Li6NbAsO8 (P2) by SevenNet-l3i5 (machine-learned potential) (remark: without LO-TO splitting) -> highest zone-center phonon frequency 761 cm-1
NiSb3 (Im-3) by r²SCAN (remark: without LO-TO splitting) -> highest zone-center phonon frequency 219 cm-1
Pb$_3$Si$_3$N$_8$ (R3) by SevenNet-l3i5 (machine-learned potential) (remark: without LO-TO splitting) -> highest zone-center phonon frequency 883 cm-1
L10 FeNi (P4/mmm), +1% uniaxial strain along [001] by MACE-MPA-0 (machine-learned potential) (remark: without LO-TO splitting) -> highest zone-center phonon frequency 249 cm-1
CuInF2Cl2 (P4mm) by LDA (remark: doubtful; without LO-TO splitting) -> highest zone-center phonon frequency 513 cm-1
Hf$_2$SrCaO$_6$ (Pmm2) by GGA-PBE (remark: without LO-TO splitting) -> highest zone-center phonon frequency 763 cm-1
TlLuSSe (R3m) by MACE-MPA-0 (machine-learned potential) (remark: without LO-TO splitting) -> highest zone-center phonon frequency 220 cm-1
Na2TaNbO6 (R3), +1.5% biaxial strain in the (0001) plane, other dimensions held by PET-OMat-S (machine-learned potential) (remark: without LO-TO splitting) -> highest zone-center phonon frequency 747 cm-1
Ag2S (Cmcm), -1% biaxial strain in the (001) plane by RPBE (remark: without LO-TO splitting) -> highest zone-center phonon frequency 283 cm-1
PtH$_4$ (I4$_1$md), -2% biaxial strain in the (001) plane by GGA-PBEsol (remark: without LO-TO splitting) -> highest zone-center phonon frequency 2293 cm-1
Zn$_3$HgSe$_2$Te$_2$ (Pmm2), +1.5% uniaxial strain along [100] by r²SCAN (remark: without LO-TO splitting) -> highest zone-center phonon frequency 207 cm-1
tetragonal YPO$_4$, +6.75% shear strain between [100] and [001] by PET-MAD-S 1.6 (machine-learned potential) (remark: without LO-TO splitting) -> highest zone-center phonon frequency 1024 cm-1; vs experiment: unstrained YPO4 (I41/amd): highest zone-centre phonon = 1058 cm⁻¹ (Raman)